Simulation summary

When Ge2 Ni1 Pd2 Si1 Ti3 (space group Amm2, #38) is calculated with GGA-PBEsol, the computed band gap is 0.00 eV.
When the Ni-Cu-Al compound Ni2CuAl3 (space group P3m1, #156) is calculated with GGA-PBEsol, the energy of formation is -0.21 eV per atom.
When CuGeSiP3 (space group Cm) (Cm order with 57% unlike pairs) is calculated with SOGGA11 (remark: doubtful: it includes the strain energy of another functional's geometry), the energy of formation is -0.10 eV per atom.
When Ir2HgGa (space group P42/mmc) is calculated with SevenNet-0 (machine-learned potential), the energy of formation is 0.11 eV per atom.
When Nb3B4 (niobium boride) (space group Immm, #71) ([100] axis strained uniaxially by +1.2%) is calculated with PET-OMat-S (machine-learned potential), the volume is 10.7 Å³ per atom. As measured, unstrained Nb3B4 (Immm) has a volume of 10.97 Å³/atom (diffraction).
We ran HSE06+D3 on ordered Ga0.5Al0.5S (space group P-6m2, #187) and found that its computed band gap is 2.34 eV.
When the Ru-Rh-Pt-Al compound RuRhPtAl (space group F-43m, #216) is calculated with SOGGA, the density of states within about 0.2 eV of the Fermi level is 1.412 states/eV per atom and the mean Fermi velocity is 2.163 10⁵ m/s.
We ran rVV10 on PtV2S6 (platinum vanadium sulfide) (space group C2/m, #12) and found that its volume is 18.2 Å³ per atom.
We ran GGA-PBEsol on the Zr-Cu-Fe-Ni compound Zr8Cu2FeNi (space group P422, #89) ([001], [110] shear strain component = +1.8%) and found that its density of states within about 0.4 eV of the Fermi level is 1.212 states/eV per atom, its energy relative to the unstrained cell is 0.493 meV/atom and its shear stress is 0.492 GPa.
When the Fe-Co-Rh compound FeCo2Rh (space group I-4m2, #119) is calculated with PBEsol+SOC, the density of states within about 0.2 eV of the Fermi level is 1.568 states/eV per atom, the largest spin moment on one atom is 2.484 μB and the largest orbital moment on one atom, in size is 0.075 μB.
We ran MACE-MPA-0 (machine-learned potential) on SbGa3N2P2 (space group P3m1) and found that its shear modulus (Hill average) is 17.18 GPa, its Young's modulus (Hill average) is 47.81 GPa, its elastic constant C11 is 115.0 GPa, its elastic constant C12 is 64.19 GPa, its elastic constant C13 is 46.39 GPa and its elastic constant C33 is 116.2 GPa.
We ran DD-r2SCANH on C4H9NO2Se (space group P-1, #2) and found that its computed band gap is 6.82 eV.
We ran rMS-RPBEl on the Fe-Pd-Ni compound FePdNi (space group Amm2, #38) and found that its net moment is 1.35 μB per atom.
When B11 TiAu ([001] axis strained uniaxially by +1.6%) is calculated with r²SCAN, the density of states within about 0.2 eV of the Fermi level is 0.484 states/eV per atom, the mean Fermi velocity is 4.307 10⁵ m/s, the energy relative to the unstrained cell is 1.132 meV/atom and the uniaxial stress, positive in tension is 1.499 GPa.
We ran evGW0@r2SCAN on BaCaSnO4 (barium calcium tin oxide) (space group Cmc21, #36) and found that its computed band gap is 4.74 eV.
We ran rVV10 on Ge6 H12 N3 O1 P1 (space group R3m, #160) and found that its mean electron mass is 0.96 electron masses.
We ran DFT-LDA on the Nb-W-Pt-Cu compound NbWPtCu (space group Pmm2, #25) and found that its energy of formation is -0.11 eV per atom.
When Sc2VAsO8 (space group I-4) (+2% uniaxial strain along [001], other dimensions held) is calculated with HSE (remark: doubtful), the hole mass (harmonic mean over directions) is 2.593 m_e.
When the Mg-Y-Ag compound MgY2Ag (space group Fm-3m, #225) is calculated with HSE (remark: doubtful: it includes the strain energy of another functional's geometry), the energy of formation is -0.20 eV per atom.
When Rb2TaNbO6 (rubidium tantalum niobium oxide) (space group Imm2, #44) ([010], [100] shear strain component = +3.38%) is calculated with TASK (remark: doubtful), the hole mass (harmonic mean over directions) is 1.696 m_e.
We ran HSE on ordered W0.5Mo0.5O3 (space group P3m1, #156) (ordered P3m1 structure with 67% unlike-atom pairs) and found that its volume is 14.0 Å³ per atom.
We ran rVV10 on C22H14N2 (space group P21/c, #14) (at 3 gigapascals) (remark: without LO-TO splitting) and found that its top optical phonon is 3423 cm⁻¹.
We ran SCAN+rVV10 on YInS2 (yttrium indium sulfide) (space group R-3m, #166) and found that its hole mass (harmonic mean over directions) is 0.310 m_e.
When C28H12F4N4O2S2 (space group P-1, #2) is calculated with GW (G0W0 from r2SCAN), the computed band gap is 1.41 eV.